Simulation summary

At the PBEsol level, a (11-20)-oriented surface of trigonal Mg$_{2}$STe (P3m1) (6.4 Å thick film) shows an E$_{surf}$ of 0.4 J m⁻².

According to PBEsol, the (10-10) surface of Ga3ScAl2N6 (P31m) (4.8 Å film) has a VBM depth below vacuum of 5.8 eV.

Experimentally, Sb2Se2Te (R3m) has a volume of 28.79 Å³/atom (diffraction). According to SevenNet-l3i5+D3(BJ) (machine-learned potential), rhombohedral Sb$_{2}$Se$_{2}$Te (R-3m) has a V/N of 28 Å^3/atom.

Experimentally, ZrO2 (P42/nmc) has a band gap of 5.8 eV (tetragonal). At the HSE06@PBE level, tetragonal ZrO$_{2}$ (zirconium oxide) (P4$_{2}$/nmc) shows a calculated band-gap energy of 6.1 eV.